Calculated properties

| Compound | Symmetry | Theory | Volume [Å³/atom] | measured |
|---|---|---|---|---|
| Mn1 Ni2 S2 | P-3m1 | r2SCAN | 14 | - |
| Ir3TeBr7 | Cm | r2SCAN+rVV10 | 26 | - |
| Ir1 Os1 Si1 Ta1 | P63mc | r2SCAN | 15 | - |
| Cr1 Cu1 S2 | R3m | PBEsol | 15 | volume 16.35 Å³/atom (300 K, diffraction) |
| Cl4 Cs1 Fe1 | P21/c | r2SCAN+U+rVV10 | 28 | Cl4 Cs1 Fe1 (Pnma): volume 32.85 Å³/atom (diffraction) |
| CoFe3O6 | C2 | r2SCAN+U | 11 | - |
| LiO3 | P42/ncm | r2SCAN | 13 | LiO3 (Imm2): volume 9.78 Å³/atom (diffraction) |
| V2O3 | C2/m | r2SCAN+U | 14 | V2O3 (R-3c): volume 9.88 Å³/atom (diffraction) |
| SrPt2Si | Cmcm | PBE | 21 | - |
| HfHgZn | P63/mmc | r2SCAN | 18 | - |
| CaMnNH | P4/nmm | r2SCAN+rVV10 | 12 | - |
| F1 Fe1 O1 | P42/m | r2SCAN+U | 11 | - |
| Cr1 Ni1 O3 | R3c | r2SCAN+rVV10 | 9 | - |
| As2 Hf2 Si1 Ti3 | Cmcm | r2SCAN | 17 | - |
| Cl2 Cr1 | Pnnm | PBE | 26 | volume 23.00 Å³/atom (diffraction) |
| Nb2CBr2 | P-3m1 | rev-vdW-DF2 | 19 | - |
| F7 Sn1 Ta1 | P21 | r2SCAN+rVV10 | 15 | - |
| Cu4 Sn2 Th3 | P-3m1 | r2SCAN | 22 | - |
| Fe8 Si4 Y1 | I4/mmm | r2SCAN | 13 | - |
| Ba3 N3 Nb1 | P63/m | r2SCAN | 25 | - |
| Cl4 Co1 Cr1 | P21212 | r2SCAN+U+rVV10 | 21 | - |
| Al3 Ni2 Y13 | Immm | r2SCAN | 28 | - |
| Au2 Ge1 Ni1 O4 | P2/m | r2SCAN+U | 12 | - |
| Co1 I2 | I-4 | r2SCAN+U | 57 | - |
| As2 Cr1 O2 Sr2 Zn2 | I4/mmm | r2SCAN | 18 | - |
| Al2TaO5F | C2/m | r2SCAN+D4 | 11 | - |
| Br4 O1 Tl1 U1 | C2/m | r2SCAN+rVV10 | 30 | - |
| Rh3 Si2 Sr1 | P6/mmm | r2SCAN | 17 | - |
| SrCdSb2 | C2/m | r2SCAN+rVV10 | 29 | - |
| Ba3 O5 Tl4 | R3m | r2SCAN+rVV10 | 22 | - |
| Lu10O11(SeO3)4 | Aea2 | PBEsol | 14 | - |
| Nb3Au2 | I4/mmm | r2SCAN | 18 | volume 17.34 Å³/atom (diffraction) |